Formula & Space group & System & Functional & Remark & Result & expt. \\
\hline
N$_4$Ta$_2$TiW (11$\bar{2}$0) surface & No. 156 & 7.2 Å slab & HSE06 & - & density of states within about 0.2 eV of the Fermi energy 0.349 states/eV per atom & - \\
AsGa$_6$P$_4$Sb & No. 156 & neutral As$_{\mathrm{P}}$ center (site 3 of 4), 36-atom host supercell, chemical potentials taken from the elemental phases & HSE06 & doubtful: it includes the strain energy of another functional's geometry & formation enthalpy 0.1 eV & - \\
C$_2$N$_3$Ti$_3$Zr$_2$ (100) surface & No. 12 & 9.0 Å slab & r2SCAN & - & density of states within about 0.2 eV of the Fermi energy 0.406 states/eV per atom & - \\
alpha-silver aluminium oxide & - & vanadium on the Ag site, substitution level 1/7 & vdW-DF-cx & doubtful: the moment doesn't fit the electron count, so bands are partly filled on this k-mesh & calculated widest gap in the density of states around E$_F$ 0.896 eV; calculated HOMO-LUMO gap 0.000 eV & undoped AgAlO2 (3-layer polytype, R-3m): band gap 3.2 eV (powder, diffuse reflectance) \\
CuIr$_7$ & No. 225 & Au$_{\mathrm{Cu}}$ center, substitution level 1/4 & BLYP & - & density of states within about 0.4 eV of the Fermi energy 1.199 states/eV per atom & - \\
LaMnNP & P4/nmm & Y substituting for La, 1 in 8 & PBEsol & - & cell parameter a 3.749 Å; unit-cell parameter c 8.156 Å; mean distance between the dopant and its 5 nearest neighbours 2.533 Å; ΔV/V (per-atom volumes) -1.162 % & - \\
SrNiCuZn & R3m & Cd substituting for Zn, 1 in 8 & r2SCAN & - & energy of substitution 0.5 eV & - \\
Hf$_3$S$_2$Se$_6$Ta & No. 10 & neutral Vac$_{\mathrm{Se}}$ center (next to 1 Hf and 2 Ta), 36-atom supercell & HLE17 & - & density of states within about 0.4 eV of the Fermi energy 0.273 states/eV per atom & - \\